Simulation summary

pyrochlore Lu2V2O7 (Fd-3m) by r2SCAN+U → largest atomic moment 0.84 μB, magnetisation 0.19 T, lead of parallel spins over the best other order 6 meV per magnetic atom [experimental value: ordered moment = 0.95 μB (powder, for V, 5 K, SQUID saturation moment per V), saturation moment per atom = 0.169 μB (pyrochlore, 4.2 K)]
NbTi2O6 (P-31m) by r²SCAN → largest atomic moment 0.25 μB, magnetisation 0.12 T, size of the spin polarisation at Fermi level 91 %, lead of parallel spins over the best other order 10 meV per magnetic atom
FeMnLaGe2 (I-4m2) by r²SCAN → largest atomic moment 3.55 μB, magnetisation 0.00 T, size of the spin polarisation at Fermi level 0.00 %, lead of parallel spins over the best other order -60 meV per magnetic atom
Pt5Mn3 (Cmmm) by r²SCAN → largest atomic moment 4.04 μB, magnetisation 0.42 T, size of the spin polarisation at Fermi level 18 %, lead of parallel spins over the best other order -132 meV per magnetic atom
face-centered cubic cobalt metal by r²SCAN → largest atomic moment 1.95 μB, magnetisation 1.98 T, size of the spin polarisation at Fermi level 59 %, lead of parallel spins over the best other order 265 meV per magnetic atom [experimental value: saturation magnetisation = 1.759 T (γ); Co (cubic close-packed (fcc), nanocrystalline, Fm-3m): ordered moment = 1.8 μB (film, 21.6 nm, for Co, 300 K, SQUID magnetometry)]
MnCrB3 (Cmcm) by r²SCAN (remark: the magnetic order is undecided) → largest atomic moment 2.33 μB, magnetisation 0.00 T, size of the spin polarisation at Fermi level 0.00 %, lead of parallel spins over the best other order -40 meV per magnetic atom
Co2ZnGe (Fm-3m) by r²SCAN → largest atomic moment 0.76 μB, magnetisation 0.00 T, size of the spin polarisation at Fermi level 0.00 %, lead of parallel spins over the best other order -33 meV per magnetic atom
Na5Co3F12 (P-1) by r2SCAN+U → largest atomic moment 3.13 μB, magnetisation 0.20 T, lead of parallel spins over the best other order -26 meV per magnetic atom
LaO3 (Cmcm) by r2SCANh (remark: the magnetic order is undecided) → largest atomic moment 0.34 μB, magnetisation 0.00 T, lead of parallel spins over the best other order -1 meV per magnetic atom
VTi2O4 (Imma) by r²SCAN → largest atomic moment 2.01 μB, magnetisation 0.15 T, size of the spin polarisation at Fermi level 100 %
CrNb4Si3 (I4/mcm) by r²SCAN → largest atomic moment 2.49 μB, magnetisation 0.00 T, size of the spin polarisation at Fermi level 0.00 %, lead of parallel spins over the best other order -290 meV per magnetic atom
GdPt3 (Pm-3m) by r²SCAN → largest atomic moment 7.01 μB, magnetisation 0.00 T, size of the spin polarisation at Fermi level 0.00 %, lead of parallel spins over the best other order -5 meV per magnetic atom
Pr2Ca13 (P-1) by r²SCAN (remark: 4f moments left out) → largest atomic moment 0.74 μB, magnetisation 0.00 T, size of the spin polarisation at Fermi level 0.00 %, lead of parallel spins over the best other order -5 meV per magnetic atom
Tm6Ni2Ge (Immm) by r²SCAN (remark: 4f moments left out; the magnetic order is undecided) → largest atomic moment 0.08 μB, magnetisation 0.01 T, size of the spin polarisation at Fermi level 5 %, lead of parallel spins over the best other order 1 meV per magnetic atom
PdGd2P2 (P63/mmc) by r²SCAN (remark: the magnetic order is undecided) → largest atomic moment 7.03 μB, magnetisation 1.57 T, size of the spin polarisation at Fermi level 54 %, lead of parallel spins over the best other order 2 meV per magnetic atom
CrV5 (Cmmm) by r2SCAN+rVV10 → largest atomic moment 0.98 μB, magnetisation 0.17 T, size of the spin polarisation at Fermi level 3 %
Tl3Ba7O2 (Cmmm) by r2SCAN+rVV10 → largest atomic moment 0.14 μB, magnetisation 0.02 T, size of the spin polarisation at Fermi level 29 %
MnCrTiP3O12 (R3c) by r2SCAN+U (remark: the magnetic order is undecided) → largest atomic moment 4.33 μB, magnetisation 0.11 T, lead of parallel spins over the best other order -9 meV per magnetic atom
MnMg30CuO32 (P4/mmm) by r2SCAN+U (remark: the magnetic order is undecided) → largest atomic moment 4.18 μB, magnetisation 0.08 T, lead of parallel spins over the best other order -13 meV per magnetic atom
NiRb2O2 (I4/mmm) by r2SCAN+U → largest atomic moment 1.35 μB, magnetisation 0.00 T, lead of parallel spins over the best other order -4 meV per magnetic atom
Y6CN2 (C2/m) by r2SCAN+rVV10 → largest atomic moment 0.13 μB, magnetisation 0.00 T, size of the spin polarisation at Fermi level 0.00 %
Ag4O3 (I41/amd) by HSE → largest atomic moment 0.43 μB, magnetisation 0.00 T, lead of parallel spins over the best other order -43 meV per magnetic atom
CrTi2O6 (C2/m) by r2SCAN+U → largest atomic moment 1.85 μB, magnetisation 0.28 T, lead of parallel spins over the best other order 2 meV per magnetic atom
SnAgF6 (P-1) by HSE (remark: the magnetic order is undecided) → largest atomic moment 0.67 μB, magnetisation 0.00 T